First-principles data

According to PET-OMat-S (machine-learned potential), Ti2ZrWSi4 in Pm has an average volume per atom of 15.3 Å^3/atom.
According to rev-vdW-DF2, Fe2ZrSi2 in I4/mmm has an average volume per atom of 13.7 Å^3/atom.
According to SevenNet-0+D3(BJ) (machine-learned potential), TiSiO4 in P-6m2 has an average volume per atom of 20.8 Å^3/atom.
According to DFT-PBE, HfTi3O8 in Pmm2 has an average volume per atom of 12.6 Å^3/atom.
According to DFT (r2SCAN), AgH2N in I-4 (at a pressure of 2 GPa) has an average volume per atom of 10.2 Å^3/atom.
At the DFT-PBEsol level, Zn2BiNbN4 in Pm ((010) in-plane biaxial strain of +0.75%) shows an average volume per atom of 13.3 Å^3/atom.
According to EAM (force field), Fe2Co2Ni in C2/m (at 2.5 GPa) has an average volume per atom of 11.1 Å^3/atom.
At the DFT-PBEsol level, Ce3Hg in I4/mmm shows an average volume per atom of 24.8 Å^3/atom.
At the DFT-PBEsol level, LaAuSb2 in P4/nmm shows an average volume per atom of 25.3 Å^3/atom. Experiment gives it a volume of 25.66 Å³/atom (diffraction).
According to EAM (force field), D023 ZrAl3 has an average volume per atom of 18.5 Å^3/atom. As measured, it has a volume of 17.28 Å³/atom (diffraction).
At the DFT-PBEsol level, Pt2GeSi in P21/m shows an average volume per atom of 15.8 Å^3/atom.
According to DFT-PBEsol, Sc2Ga2Al3N7 in Cm ((001) in-plane biaxial strain of -1.2%) has an average volume per atom of 9.4 Å^3/atom.
According to DFT-PBE, Ag4CuNiSn2 in Pm has an average volume per atom of 17.5 Å^3/atom.
According to RPBE, Ge2HfSnO6 in I4mm (at a pressure of 6 GPa) has an average volume per atom of 13.7 Å^3/atom.
According to vdW-DF, Ta4GeC3 in P-43m (+1.5% uniaxial strain parallel to [001]) has an average volume per atom of 16.9 Å^3/atom.
According to PBEsol+D3, BSbO4 in P3121 has an average volume per atom of 11.0 Å^3/atom.
According to DFT-PBEsol, AlTaO4 in P-4m2 (at a pressure of 4 GPa) has an average volume per atom of 9.6 Å^3/atom. In experiments on AlTaO4 (C2/m) at ambient pressure, the volume is 11.73 Å³/atom (diffraction).
According to SevenNet-0 (machine-learned potential), Ba2SnPbO6 in P4/mmm (at a pressure of 4 GPa) has an average volume per atom of 15.1 Å^3/atom.
According to revPBE, ZrNbN2 in P4/mmm ((001) in-plane biaxial strain of -3%) has an average volume per atom of 11.0 Å^3/atom.
According to DFT-PBE, LaCo4B4 in P42/n has an average volume per atom of 10.7 Å^3/atom.
At the DFT-PBEsol level, Cu2AuIn2 in P3m1 ((10-10) in-plane biaxial strain of +2%) shows an average volume per atom of 17.8 Å^3/atom.
According to optB88-vdW, RuPt in P-6m2 (-1.5% biaxial strain in the (11-20) plane) has an average volume per atom of 14.7 Å^3/atom.
At the DFT (LDA) level, CoNi2Si6 in Immm ((001) in-plane biaxial strain of -0.8%) shows an average volume per atom of 12.4 Å^3/atom.
According to PBE+D3(BJ), Sb2ClBr5 in Amm2 has an average volume per atom of 34.2 Å^3/atom.
At the SevenNet-l3i5 (machine-learned potential) level, Ti2HfCN2 in I4/mmm shows an average volume per atom of 10.7 Å^3/atom.
At the DFT (LDA) level, AlBN2 in P-6m2 shows an average volume per atom of 11.9 Å^3/atom.
According to DFT (LDA), CsRbAgInCl6 in F-43m has an average volume per atom of 26.2 Å^3/atom.
According to DFT-PBE, Sn3HfF10 in Pmmm has an average volume per atom of 14.0 Å^3/atom.
At the DFT (LDA) level, Li2Se in Fm-3m shows an average volume per atom of 16.8 Å^3/atom. When it is measured, the volume is 18.05 Å³/atom (diffraction).
According to DFT (r2SCAN), Ti5TaAl2C4 in P3m1 ((0001) in-plane biaxial strain of +2.4%) has an average volume per atom of 13.2 Å^3/atom.
At the DFT-PBE level, WMo7N8 in P3m1 ((0001) in-plane biaxial strain of -4.5%) shows an average volume per atom of 9.5 Å^3/atom.
At the DFT-PBE level, Sb3As in R-3m ((0001) in-plane biaxial strain of -1.5%) shows an average volume per atom of 29.4 Å^3/atom.